SiW in P2_13, under uniaxial strain of +4.5% in the [111] direction; HSE06; DOS near E_F (about ±0.2 eV) 0.399 states/eV per atom
Pb2ZnS2Se in Cmc21, -1.5% biaxial strain in the (001) plane; r2SCAN; mean atomic volume 28 Å³ per atom
Bi2Lu3P in P-3m1, -1.5% biaxial strain parallel to (0001); HSE06; computed band-gap energy 0.0 eV
Ni3In4Sn in P4mm; PBEsol (remark: doubtful); DOS near E_F (about ±0.2 eV) 0.479 states/eV per atom
MgO8Pd4 in R-3m; PBEsol; mean atomic volume 12 Å³ per atom
Mg2Pb4Se5Te in P-3m1; PET-OMat-S (machine-learned potential); elastic stiffness c44 33.35 GPa; VRH Poisson's ratio 0.279; longitudinal wave velocity of the polycrystalline aggregate 3.371 km/s; S-wave velocity of the polycrystalline material 1.866 km/s; Debye characteristic temperature from elastic data 204.1 K
Ta3O8 in Pmma; HSEsol; mean atomic volume 13 Å³ per atom [experiment: volume 13.02 Å³/atom (diffraction)]
Al2Pu in Cmmm; PBEsol+SOC; DOS near E_F (about ±0.4 eV) 1.268 states/eV per atom; maximum local spin moment 4.321 μ_B; maximum absolute site-resolved orbital moment m_orb 2.056 μ_B
Au2GeS2Se2Sr in P2_12_12, ordered, space group P21212, 54% unlike pairs; SevenNet-0 (machine-learned potential); K_0 14 GPa
CrV2CN2 in Fmmm, +1% biaxial strain in the (001) plane, other dimensions held; HSE06; computed band-gap energy 0.0 eV
Co2Sc3Zr2 in C2/m, at p = 4 GPa; PBEsol; DOS near E_F (about ±0.2 eV) 1.077 states/eV per atom
corundum-type In2O3 in R-3c, +1.5% shear strain between [0001] and [1-100]; HSE06 (remark: doubtful: the differences between the cells may be largely numerical noise or rounding); average electron effective mass 0.20 m₀ [experiment: unstrained In2O3 (Ia-3): electron mass 0.3 m_e (density-of-states)]